Calculated properties

ordered Hf0.5Zr0.5N [P63/mmc, #194] was studied in DFT (LDA), where its volume equals 11.4 Å³ per atom.

Sn3Se4 [C2/m] was studied in PET-OMAD-S (machine-learned potential), where its volume equals 27.2 Å³ per atom.

Within optPBE-vdW, Hf2V3Co [R-3m] (+2% uniaxial strain along [11-20]) is found to have a volume of 15.8 Å³ per atom.

Within rMS-RPBEl, Cd1 S1 [P3121, #152] is found to have a volume of 23.1 Å³ per atom. Measurements on Cd1 S1 (F-43m) find a volume of 24.81 Å³/atom (diffraction).

Within WC, Ba1 Cd1 F4 [Cmc21, #36] (remark: doubtful: this method may have relaxed the cell to another structure than the given one) is found to have a volume of 16.1 Å³ per atom.

Within GAM, VRh [Cmmm] is found to have a volume of 13.8 Å³ per atom. In the lab, VRh (P4/mmm) shows a volume of 13.58 Å³/atom (diffraction).

Be2 Cd2 Hg1 Se5 [R3m, #160] was studied in hybrid DFT (HSE06), where its volume equals 24.0 Å³ per atom.

Ac1 Br1 Se1 [P4/nmm, #129] was studied in DFT (PBEsol), where its volume equals 32.9 Å³ per atom.